Calculations on ScIn (space group P4/mmm) with optPBE-vdW yield a volume of 22.7 Å³ per atom.
Calculations on ordered Zr2Si0.5Ge0.5 (space group I422) with r²SCAN yield a density of 6.533 g/cm³, a mean distance to the nearest neighbour of 2.787 Å, a mean distance from Si to its 10 nearest neighbours of 2.810 Å and a mean distance from Ge to its 10 nearest neighbours of 2.810 Å.
Calculations on MoNi4 (space group I4/m) with PBEsol yield an elastic constant C33 of 334.4 GPa, an elastic constant C44 of 144.8 GPa, a Poisson's ratio (Hill average) of 0.323, a longitudinal speed of sound in a polycrystal of 6.280 km/s, a transverse speed of sound in a polycrystal of 3.209 km/s and an elastic Debye temperature of 478.2 K.
Calculations on VSTe (space group P3m1) with HISS yield a net moment of 0.48 μB per atom.
With vdW-DF-cx, we obtain for Al4GaSb4As (space group Imm2) a hole mass (harmonic mean over directions) of 0.154 m_e.
With r²SCAN, we obtain for TaVN2 (space group Cmc21) an energy of formation of -1.33 eV per atom.
With HISS, we obtain for Mg3VO4 (space group Cmmm) (remark: not the ground state) a net moment of 0.38 μB per atom.
With PBEsol+D3(BJ), we obtain for CsBeBr2Cl (space group Cmc2_1) (remark: doubtful) a hole mass (harmonic mean over directions) of 1.754 m_e.
Experiment gives unstrained GdVO4 (I41/a) a highest zone-centre phonon of 830 cm⁻¹ (Raman). Calculations on GdVO4 (space group P4/nbm) (uniaxial strain ε = -1% along [110]) with PBEsol (remark: without LO-TO splitting) yield a top optical phonon of 800 cm⁻¹.
Calculations on tetragonal rutile SnO2 (uniaxial strain ε = -3% along [001]) with r²SCAN yield a mean transverse strain of 1.067 %.
Calculations on SrMgAsH (space group P3m1) with PBEsol (remark: doubtful: it relaxed to a cell whose proportions differ from the given one's by over 8%) yield a volume of 19.0 Å³ per atom.
With PBEsol+DMFT, we obtain for Ti4MoCu3 (space group P4/mmm) a largest lasting moment of a d shell in the paramagnet of 0.577 μB, a largest instantaneous moment of a d shell of 1.740 μB and a mass enhancement of the quasiparticles of 1.413.
Calculations on In3AlPAs3 (space group R3m) (uniaxial strain ε = +3% along [1-100]) with r²SCAN yield a calculated smallest direct gap of 0.565 eV.
Calculations on B3NP2 (space group Imm2) with GFN1-xTB (tight binding) yield a longitudinal speed of sound in a polycrystal of 11.87 km/s, a transverse speed of sound in a polycrystal of 7.413 km/s and an elastic Debye temperature of 1139 K.
With PET-OMat-S (machine-learned potential), we obtain for TaPt2 (space group Immm) (remark: without LO-TO splitting) a top optical phonon of 166 cm⁻¹.
With PBEsol, we obtain for CaPtSiGe2 (space group I4mm) an energy of formation of -0.64 eV per atom.
Calculations on monoclinic Ag2CO3 with r²SCAN yield a bulk modulus of 67 GPa.
Calculations on CaLuCo2Ge2 (space group C2/m) with PET-OMat-S (machine-learned potential) yield a volume of 18.3 Å³ per atom.
Calculations on Zn2In (space group Cmcm) with vdW-DF3-opt1 yield an energy of formation of 0.12 eV per atom.
With r²SCAN, we obtain for Y3GaAlN5 (space group I4mm) a hole mass (harmonic mean over directions) of 0.429 m_e.
Calculations on K2Mg3SiP4 (space group C222) with Hartree-Fock yield a calculated band gap of 7.38 eV.
With r²SCAN, we obtain for CsGaPH (space group P3m1) an energy of formation of -0.45 eV per atom.
Calculations on ordered Li0.5K1.5S (space group P-4m2) with PBEsol yield a hole mass (harmonic mean over directions) of 2.934 m_e.
With LDA, we obtain for Pt5SnP (space group P4/mmm) an energy of formation of -0.39 eV per atom.
Calculations on KAgO2 (space group Cmcm) with r²SCAN+D4 yield a mean electronic relative permittivity of 4.010 and a long-wavelength refractive index (mean over directions) of 2.002.
Calculations on Au5Ag (space group Cmmm) (uniaxial strain ε = +1% along [010]) with PBEsol (remark: without LO-TO splitting) yield a top optical phonon of 158 cm⁻¹.
With MACE-MPA-0 (machine-learned potential), we obtain for Sr4Sn2TeSe5 (space group C2/m) (constrained to the Ca4Sn2TeSe5 lattice) a lowest optical phonon at the zone centre (negative if imaginary) of 57.98 cm⁻¹.
With HSE06, we obtain for CoPd5 (space group P-62m) a volume of 14.6 Å³ per atom.
Calculations on Ag4Cu (space group Immm) with r²SCAN yield an energy of formation of 0.07 eV per atom.
With PBEsol, we obtain for BaHfSb2O8 (space group C2/m) a shear modulus (Hill average) of 24.64 GPa, a Young's modulus (Hill average) of 60.68 GPa, a Poisson's ratio (Hill average) of 0.232, a longitudinal speed of sound in a polycrystal of 3.544 km/s, a transverse speed of sound in a polycrystal of 2.095 km/s and an elastic Debye temperature of 269.0 K.
With r²SCAN, we obtain for Rh5Pb (space group R32) a calculated band gap of 0.00 eV.
With r²SCAN, we obtain for Cd3HgSb4AsP3 (space group Cm) a calculated band gap of 0.00 eV.